{"compound": "Ba₂Se₄Ti", "space_group": "I4/mmm, tetragonal", "system": "(100) surface, slab thickness = 12.3 Å", "method": "HSE06", "remark": "doubtful: the cell's symmetry or starting geometry may have kept it from a lower structure", "VBM depth below vacuum [eV]": 4.64}
{"compound": "C₄CoCsO₄", "space_group": "I-4, tetragonal", "system": "Cl_O center, 1 in every 16 substituted", "method": "LDA", "theoretical energy gap between occupied and unoccupied states [eV]": 0.651}
{"compound": "AsGe₂La₆Te₃", "space_group": "P-1, triclinic", "system": "neutral V_La center (next to 2 As, 1 Ge and 3 Te), 36-atom supercell, elemental reference states", "method": "HSE06", "remark": "doubtful: it includes the strain energy of another functional's geometry", "defect formation enthalpy ΔH_f [eV]": 4.33}
{"compound": "rhombohedral β-CCuNS", "system": "Se_C center, 12.5% Se doping", "method": "PBEsol", "theoretical largest gap near E_F [eV]": 1.317, "theoretical energy gap between occupied and unoccupied states [eV]": 0.364, "observed": "CCuNS (β, R3m): optical gap = 3.6 eV (p-type, absorption edge at 345 nm, diffuse reflectance)"}
{"compound": "CMgN₂", "space_group": "R-3m, rhombohedral", "method": "vdW-DF2", "theoretical largest gap near E_F [eV]": 3.867, "theoretical energy gap between occupied and unoccupied states [eV]": 3.867}
{"compound": "C₃Si₂Ti", "space_group": "Imm2, orthorhombic", "system": "(010) surface, slab thickness = 9.6 Å", "method": "PBEsol", "theoretical minimum direct energy gap [eV]": 0.328}
{"compound": "C₂PtU₂", "space_group": "I4/mmm, tetragonal", "system": "(110) surface, slab thickness = 4.9 Å", "method": "r2SCAN+SOC", "remark": "doubtful: it includes the strain energy of another functional's geometry", "surface energy γ [J m⁻²]": 1.25}
{"compound": "L12 MnNi₃", "space_group": "Pm-3m, cubic", "method": "PBEsol", "cell volume per atom [Å³/atom]": 10.8, "observed": "volume = 11.60 Å³/atom (diffraction)"}